Calculated properties

SiGe (P3m1), +2.4% uniaxial strain along [11-20] by PET-OMat-S (machine-learned potential) -> mean atomic volume 22 A^3/atom
NbWO5 (Pmc21) by PET-OMAD-S (machine-learned potential) -> mean atomic volume 16 A^3/atom
ordered Cs₀.₅Na₀.₅Cl (R3̄m, #166) by GGA-PBE -> mean atomic volume 32 A^3/atom
ordered Ga₀.₅Al₀.₅P₀.₅Sb₀.₅ (R3m, #160) by GGA-PBE -> mean atomic volume 26 A^3/atom
NbMoCN (C2, #5), under biaxial strain of -2% in the (001) plane by rSCAN -> mean atomic volume 10 A^3/atom
ordered Cd₀.₇₅Zn₀.₂₅S₀.₇₅Se₀.₂₅ (R3m, #160), under biaxial strain of +2.4% in the (101̄0) plane by PBEsol+D3 -> mean atomic volume 24 A^3/atom
ZrCl₄ (P2/c, #13), at a pressure of 3 GPa by r2SCAN+D3(BJ) -> mean atomic volume 24 A^3/atom; vs experiment: ZrCl4 (P2/c) at ambient pressure: volume = 27.82 Å³/atom (diffraction)
RuNiGe₄ (R3̄m, #166), under uniaxial strain of -1% in the [112̄0] direction by PET-MAD-S 1.6 (machine-learned potential) -> mean atomic volume 16 A^3/atom
β-LiPb by GGA-PBE -> mean atomic volume 23 A^3/atom; vs experiment: volume = 21.84 Å³/atom (diffraction)
Rb₂CdSe₂O₆ (R3̄m, #166) by PET-MAD-S 1.6 (machine-learned potential) -> mean atomic volume 17 A^3/atom; vs experiment: volume = 17.07 Å³/atom (298 K, diffraction)
Ge₂Si₉C (P3m1, #156) by PET-MAD-S 1.6 (machine-learned potential) -> mean atomic volume 19 A^3/atom
Ga2PSb (R-3m) by BLYP -> mean atomic volume 23 A^3/atom
RuIrPtNi (Pmmm, #47) by SevenNet-0 (machine-learned potential) -> mean atomic volume 14 A^3/atom
Rb₃MnF₆ (I4/mmm, #139) by GGA-PBEsol -> mean atomic volume 19 A^3/atom
In₂GaN₂As (Imm2, #44) by r²SCAN -> mean atomic volume 18 A^3/atom
ordered Sc₀.₇₅In₀.₂₅N (R3̄m, #166) by GGA-PBEsol -> mean atomic volume 11 A^3/atom